First-principles data

When tetragonal PbTiO3 (P4mm, tetragonal) is calculated with TASK, the calculated energy band gap is 2.58 eV.

When Na2CaSnBr6 (R3) is calculated with rev-vdW-DF2, the calculated energy band gap is 3.38 eV.

We ran HSE06+D3 on tetragonal AgH4MoNS4 (I-4, tetragonal) and found that its calculated energy band gap is 2.13 eV.

When monoclinic Si2S3O (C2, monoclinic) ((010)-plane biaxial strain: +2%) is calculated with WC, the calculated energy band gap is 3.27 eV.

When Hg2SbI2 (P-1) is calculated with rev-vdW-DF2, the calculated energy band gap is 1.22 eV.

We ran PBEsol+DMFT on orthorhombic TaMoRhPt (Pmmm, orthorhombic) and found that its calculated energy band gap is 0.00 eV.

When orthorhombic ordered TlI0.5Cl0.5 (Amm2, orthorhombic) ((001) in-plane biaxial strain of +1%, no out-of-plane cell relaxation) is calculated with RS-DDH, the calculated energy band gap is 2.62 eV.

We ran r²SCAN on monoclinic ordered Cs1.5K0.5LiP (Pm, monoclinic) and found that its calculated energy band gap is 1.43 eV.

When orthorhombic Au2POF5 (Imm2, orthorhombic) (using the Ag2POF5 cell parameters) is calculated with PBEsol+U (remark: doubtful: it relaxed to a cell whose proportions differ from the given one's by over 8%), the calculated energy band gap is 0.82 eV.

We ran LDA on BSi2P (I-42d) (at 8 GPa) and found that its calculated energy band gap is 0.18 eV.

We ran PBEsol+SOC on tetragonal CaCoCu2O4 (P4/mmm, tetragonal) and found that its calculated energy band gap is 0.00 eV.

When rhombohedral Sr2BN2Cl (R-3m, rhombohedral) (using the Sr2BN2Br cell parameters) is calculated with HSE06, the calculated energy band gap is 3.35 eV.

We ran vdW-DF on orthorhombic Cu2GeS3 (Cmc2_1, orthorhombic) and found that its calculated energy band gap is 0.65 eV. As measured, Cu2GeS3 (Cc) has a band gap of 1.59 eV (exciton photoluminescence).

We ran GW (G0W0 from PBE) on CsRbLi2HfSe4 (P2) and found that its calculated energy band gap is 4.13 eV.

When tetragonal MgMnNi4Au2N2 (I4/mmm, tetragonal) is calculated with HSE06 (remark: not the ground state), the calculated energy band gap is 0.00 eV.

We ran r²SCAN on WTi2Si6 (C222) (on the lattice of WMo2Si6) and found that its calculated energy band gap is 0.00 eV.

When trigonal TaNbSi3C5 (P3m1, trigonal) is calculated with HSE06, the calculated energy band gap is 0.00 eV.

We ran r²SCAN on Cs2NaLuCl6 double perovskite (Fm-3m, cubic) and found that its calculated energy band gap is 6.00 eV.

We ran HSE06 on YAgZnAl2 (I4mm) and found that its calculated energy band gap is 0.00 eV.

When tetragonal Al5P2AsN2 (I-4m2, tetragonal) is calculated with LDA, the calculated energy band gap is 1.05 eV.

When trigonal ordered CdSe0.5Te0.5 (P3m1, trigonal) is calculated with GW (G0W0 from r2SCAN), the calculated energy band gap is 1.14 eV.

We ran GW (G0W0 from PBEsol) on orthorhombic Rb2PdF2I2 (Pmm2, orthorhombic) and found that its calculated energy band gap is 2.73 eV.

When tetragonal AlYSn2 (I4/mmm, tetragonal) (using the MgYSn2 cell parameters) is calculated with GGA-PBEsol, the calculated energy band gap is 0.00 eV.

When Si4Ge2SnC (Cm) is calculated with revTPSS, the calculated energy band gap is 0.00 eV.

We ran r2SCAN0 on BaPb2F6 (Immm) and found that its calculated energy band gap is 6.81 eV.

We ran HSEsol on triclinic ordered Si0.5Sn0.375Ge0.125 (P1, triclinic) and found that its calculated energy band gap is 0.73 eV.

When Pd3PtAg2S6 (P-3m1) (at 4 GPa) is calculated with HSE06, the calculated energy band gap is 1.23 eV.

When Ti3Pt2Ga (P4/mmm) is calculated with HSE06, the calculated energy band gap is 0.00 eV.

When TlLaF4 (P4/mmm) is calculated with MS2, the calculated energy band gap is 3.97 eV.

When tetragonal YSc2Ni3 (P4/mmm, tetragonal) (using the YSc2Pd3 cell parameters) is calculated with HSE06, the calculated energy band gap is 0.00 eV.

When K3H2F (Immm) (at 4.5 GPa) is calculated with LDA, the calculated energy band gap is 3.54 eV.

When orthorhombic HfO2 (Pmn2_1, orthorhombic) (+3.38% shear, axes [100] and [010]) is calculated with HISS+SOC, the calculated energy band gap is 6.27 eV. In the lab, unstrained HfO2 (phase not stated) shows a band gap of 5.8 eV.